{"compound": "chalcopyrite LiInTe2", "method": "PBE+D3", "cell parameter a [Å]": 6.364, "c-axis length [Å]": 12.636, "observed": "a = 6.418, c = 12.498 Å (chalcopyrite)"}
{"compound": "tetragonal ErPO4", "method": "revTPSS", "cell parameter a [Å]": 6.870, "c-axis length [Å]": 5.979, "observed": "a = 6.851, c = 5.997 Å (xenotime, single crystal, single-crystal X-ray diffraction)"}
{"compound": "hexagonal ReB2", "space_group": "P6_3/mmc", "method": "BEEF-vdW", "cell parameter a [Å]": 2.910, "c-axis length [Å]": 7.505, "observed": "a = 2.9, c = 7.478 Å (hexagonal, powder)"}
{"compound": "Sb2O3", "space_group": "Fd-3m", "method": "MS2", "cell parameter a [Å]": 11.200, "observed": "a = 11.152 Å (senarmontite, cubic, 299 K)"}
{"compound": "LaNiO2", "space_group": "P4/mmm", "method": "optB86b-vdW", "cell parameter a [Å]": 3.933, "c-axis length [Å]": 3.355, "observed": "a = 3.958, c = 3.363 Å (infinite-layer tetragonal, 300 K, powder XRD)"}
{"compound": "PbCl2-type SnCl2", "method": "LAK", "cell parameter a [Å]": 8.102, "b-axis lattice constant [Å]": 4.435, "c-axis length [Å]": 9.473, "observed": "a = 7.793, b = 4.43, c = 9.207 Å (diffraction, on the paper's own axes)"}
{"compound": "Sr(OH)2", "space_group": "Pnma", "method": "SCAN", "cell parameter a [Å]": 9.780, "b-axis lattice constant [Å]": 3.900, "c-axis length [Å]": 6.001}
{"compound": "YbPO4", "space_group": "I41/amd", "method": "BLYP", "cell parameter a [Å]": 6.991, "c-axis length [Å]": 6.108, "observed": "a = 6.809, c = 5.964 Å (xenotime)"}
{"compound": "Pb3Bi(PO4)3", "space_group": "Cc", "method": "r2SCAN0", "cell parameter a [Å]": 10.392, "b-axis lattice constant [Å]": 14.671, "c-axis length [Å]": 8.985, "unit-cell angle β [deg]": 125.27}
{"compound": "chalcopyrite CuGaSe2", "method": "MS2", "cell parameter a [Å]": 5.592, "c-axis length [Å]": 11.088, "observed": "a = 5.619, c = 11.026 Å (293 K, diffraction)"}
{"compound": "RbAuI3", "space_group": "C2/m", "method": "HSE06 hybrid DFT", "cell parameter a [Å]": 13.313, "b-axis lattice constant [Å]": 7.981, "c-axis length [Å]": 9.314, "unit-cell angle β [deg]": 115.11, "observed": "a = 13.447, b = 7.873, c = 8.767 Å (single crystal, 200 K, single-crystal X-ray diffraction, on the paper's own axes)"}
{"compound": "C15 HfCo2", "method": "r2SCAN-L", "cell parameter a [Å]": 6.930, "observed": "a = 6.896 Å (C15, 298 K)"}
{"compound": "C14 Laves phase NbFe2", "space_group": "P63/mmc", "method": "DFT (PBEsol)", "cell parameter a [Å]": 4.706, "c-axis length [Å]": 7.738, "observed": "a = 4.82, c = 7.87 Å (MgZn2 type, inclusions in sintered Nd-Fe-B magnet)"}
{"compound": "BaMgF4", "space_group": "Cmc2_1", "method": "rVV10", "cell parameter a [Å]": 4.151, "b-axis lattice constant [Å]": 14.561, "c-axis length [Å]": 5.864, "observed": "a = 4.129, b = 14.513, c = 5.818 Å (295 K, powder X-ray diffraction, on the paper's own axes)"}
{"compound": "NiCO3", "space_group": "R-3c", "method": "rev-vdW-DF2", "cell parameter a [Å]": 4.610, "c-axis length [Å]": 14.612, "observed": "a = 4.598, c = 14.723 Å (calcite type, 299 K, X-ray diffraction)"}
{"compound": "phenacite-type Zn2GeO4", "method": "RPBE", "cell parameter a [Å]": 14.614, "c-axis length [Å]": 9.760, "observed": "a = 14.22, c = 9.48 Å"}